## ordered Hf0.5Ti0.5Ag (No. 11), 2/2 SL
r2SCAN-L results
remark: doubtful: the average over energy may be far from the value at the Fermi level itself, and can even change the other way
density of states within about 0.4 eV of the Fermi level: 0.509 states/eV per atom

## CoNiInBi (Pmn21)
r2SCAN results
formation energy: 0.15 eV per atom

## MoW (P4/nmm), 4 + 4 superlattice
r2SCAN results
bulk modulus: 296 GPa

## Co4PdPtNi6 (P3m1), 1 + 1 superlattice
PBEsol+SOC results
density of states within about 0.4 eV of the Fermi level: 1.286 states/eV per atom
largest spin moment on one atom: 1.773 μB
largest orbital moment on one atom, in size: 0.086 μB

## Pb2Bi2S5, sheet
r2SCAN+rVV10 results
ionization potential: 6.33 eV

## A15 Nb3Rh
SevenNet-0 (machine-learned potential) results
volume: 17.4 Å³ per atom
experimental value: volume = 16.73 Å³/atom (diffraction)

## ordered AlSb0.5As0.5 (No. 187), 1/1 SL
sX-LDA results
volume: 19.7 Å³ per atom

## Zr4NiCo (No. 97)
MACE-MPA-0 (machine-learned potential) results
formation energy: -0.29 eV per atom

## CoPd3 (No. 139)
PBEsol results
net magnetic moment: 0.73 μB per atom
experimental value: CoPd3 (alloy, Fm-3m): saturation moment per atom = 0.85 μB (magnetic induction)

## Heusler Co2MnGa (Fm-3m)
PBEsol results
density of states within about 0.4 eV of the Fermi level: 0.708 states/eV per atom
spin polarisation near the Fermi level: 59.29 %
largest spin moment on one atom: 2.658 μB
experimental value: ordered moment = 3 μB (L21, for Mn)

## WV2Re2Al (No. 6), 2/2 SL
LDA results
remark: doubtful: it includes the strain energy of another functional's geometry
formation energy: -0.02 eV per atom

## HfTiCo2B6 (No. 12), 2/2 SL
HSE06 results
remark: doubtful: it includes the strain energy of another functional's geometry
formation energy: -0.63 eV per atom